First-principles data

Formula & Space group & Method & Result & observed \\
\hline
Ti2ON & I41/amd, no. 141 & GGA-PBE & atomic volume 9.8 Å³/atom & - \\
ThCl3 & P63/mcm, no. 193 & r²SCAN+rVV10 & formation enthalpy -2.27 eV/atom & - \\
BiPtRb & P213, no. 198 & r²SCAN & atomic volume 33.5 Å³/atom & - \\
TlPoF5 & P1, no. 1 & r²SCAN & atomic volume 17.7 Å³/atom & - \\
Pt16Hf6Si7 & Fm-3m, no. 225 & r²SCAN & formation enthalpy -1.00 eV/atom & - \\
Heusler Ni2TiGa & Fm-3m & GGA-PBE & magnetic moment 0.00 μ_B/atom & - \\
MoVO5 & P4/nmm, no. 129 & r²SCAN+U & maximum local magnetic moment 0.66 μB; saturation magnetization 0.00 T; min(E_non-FM) − EFM -22.9 meV per magnetic atom & MoVO5 (P4/n): ordered moment = 0.41 μB (for V, 2 K, neutron powder diffraction) \\
KHPO3F & P21/c & r²SCAN+rVV10 & calculated E_gap 5.99 eV & - \\
MgAl2ZrN4 & R-3m & r²SCAN & atomic volume 11.2 Å³/atom & - \\
V2CdMgO6 & P21/m, no. 11 & r²SCAN & atomic volume 12.4 Å³/atom & - \\
Cs3BaAsI2 & P-6m2 & r²SCAN & atomic volume 52.8 Å³/atom & - \\
Li4GeS4 & P42/nmc, no. 137 & TASK & calculated smallest vertical gap minus fundamental gap at the TASK level 0.00 eV & - \\
Rb2Cs3Br2Cl3 & P4/mmm, no. 123 & r²SCAN+rVV10 & ρ 4.08 g/cc; ΔE vs. competing phases 15 meV atom⁻¹; E_coh 3.28 eV/atom & - \\
Dy2PtAu3In2 & R3m & GGA-PBE & ΔE vs. competing phases 27 meV atom⁻¹ & - \\
Na12O5Cl2 & I4/mmm & r²SCAN+rVV10 & K0 31 GPa & - \\
Os2ZrB & Pm-3m, no. 221 & r²SCAN & ρ 14.38 g/cc; ΔE vs. competing phases 712 meV atom⁻¹; E_coh 6.88 eV/atom; density of states at the Fermi energy 0.56 per eV per atom & - \\